Simulation summary

DFT (PBEsol) run on InAlPAs (P3m1, no. 156) finished: m_h* (harmonic average over directions) = 0.226 mₑ, modulus of rigidity (Hill average) = 34.19 GPa, VRH Young's modulus = 88.08 GPa, elastic stiffness constant C11 = 119.1 GPa, elastic stiffness constant C12 = 49.72 GPa
BLYP run on Ga4SeS3 (C2/m), C2/m order with 44% unlike pairs (remark: doubtful: it includes the strain energy of another functional's geometry) finished: ΔH_f = -0.62 eV per atom
r2SCAN meta-GGA run on Pd₂B (Pnnm, no. 58), at 4 GPa finished: a = 4.682 angstrom, unit-cell edge length b = 5.113 angstrom, c-axis lattice parameter = 3.127 angstrom, ρ = 9.923 g/cm³, average nearest-neighbor distance = 2.102 angstrom [measured: Pd2B (Pnnm): a = 4.692, b = 5.127, c = 3.11 Å (diffraction, on the paper's own axes); Pd2B (anti-CaCl2 type, Pnnm) at ambient pressure: density 9.93 g/cm³ (calculated from lattice constants, X-ray)]
HSE06 hybrid DFT run on TlCrF₆ (R3̄, no. 148), +0.75% isotropic strain within the (0001) plane finished: largest atomic spin magnetic moment = 2.562 μ_B
EAM (force field) run on TaPd (P4/nmm, no. 129) (remark: doubtful: it relaxed to a cell whose proportions differ from the given one's by over 8%) finished: volume = 17.1 Å3/atom
DFT-LDA run on MnFe2PdCo2 (P4mm) finished: net magnetic moment μ = 2.14 μ_B/atom
r2SCAN+D3(BJ) run on tellurium disulfide (P2₁2₁2₁, no. 19) finished: modulus of rigidity (Hill average) = 10.29 GPa, VRH Young's modulus = 25.01 GPa, ν_H = 0.216
HISS+SOC run on lithium hexafluorohafnate (P3̄1m, no. 162), at 9 GPa finished: calculated bandgap energy = 11.14 eV
MACE-MPA-0 (machine-learned potential) run on KGdTe₂ (R3̄m, no. 166) finished: volume = 37.0 Å3/atom [measured: volume 35.66 Å³/atom (diffraction)]
PET-OMAD-S (machine-learned potential) run on W2AlInSe8 (Cm) finished: volume = 21.9 Å3/atom
PBEsol+SOC run on Y₂Pd₃ZnSi₄ (P4̄m2, no. 115) finished: D(E) averaged from about 0.2 eV below to about 0.2 eV above E_F = 0.309 states/eV per atom
r2SCAN meta-GGA run on BaZnAlGa2 (Imm2) finished: volume = 22.1 Å3/atom